First-principles data

When MnPt7 (I4/mmm) (+1.5% uniaxial strain along [110]) is calculated with PET-OMat-S (machine-learned potential), the average volume per atom is 15.4 Å³/atom.

When rock-salt TiC (Fm-3m) is calculated with optB88-vdW, the average volume per atom is 10.2 Å³/atom. In experiments on it, the volume is 10.13 Å³/atom (diffraction).

When La2AsSe (#69) is calculated with PET-OMat-S (machine-learned potential), the average volume per atom is 29.1 Å³/atom.

We ran r2SCAN meta-GGA on Ni2AuZn (#139) ((001) plane strained biaxially by -0.75%) and found that its average volume per atom is 12.8 Å³/atom.

When Zr2Si (#140) (uniaxial [001] strain of +1.5%) is calculated with MACE-MPA-0 (machine-learned potential), the average volume per atom is 19.5 Å³/atom. When unstrained Zr2Si (I4/mcm) is measured, the volume is 19.39 Å³/atom (diffraction).

When Bi6S2Se2Te5 (#12) is calculated with r²SCAN+D3(BJ), the average volume per atom is 32.2 Å³/atom.

We ran GGA-PBEsol on Sn3GeTe4 (Cmmm) and found that its average volume per atom is 29.5 Å³/atom.

When SrZn5Se6 (#12) is calculated with r2SCAN meta-GGA, the average volume per atom is 21.6 Å³/atom.

When FeGaO4 (#109) is calculated with GGA-PBEsol, the average volume per atom is 9.4 Å³/atom.

We ran GGA-PBEsol on MgScTi4Ni6 (I4/mmm) (-0.8% uniaxial strain along [110]) and found that its average volume per atom is 13.7 Å³/atom.

When C6H4BrNO (#4) (pressurized to 3 GPa) is calculated with r²SCAN+D3(BJ), the average volume per atom is 9.9 Å³/atom. Experimentally, C6H4BrNO (P21) at ambient pressure has a volume of 11.84 Å³/atom (100 K, diffraction).

We ran MACE-MPA-0 (machine-learned potential) on Sc3BiO (#221) and found that its average volume per atom is 18.4 Å³/atom.

We ran PET-OMat-S (machine-learned potential) on BaPb3 (#166) ((0001) plane strained biaxially by -0.8%) and found that its average volume per atom is 34.5 Å³/atom.

We ran MACE-MPA-0 (machine-learned potential) on Na2O (#194) (remark: doubtful: it relaxed to a cell whose proportions differ from the given one's by over 8%) and found that its average volume per atom is 23.9 Å³/atom. Experiment gives Na2O (Fm-3m) a volume of 14.25 Å³/atom (diffraction).

We ran GGA-PBEsol on KScBi2O6 (#146) (R3 ordering, 50% unlike pairs) and found that its average volume per atom is 14.6 Å³/atom.

We ran r²SCAN+D3(BJ) on C4H6N6Se3 (C2/c) and found that its average volume per atom is 12.5 Å³/atom.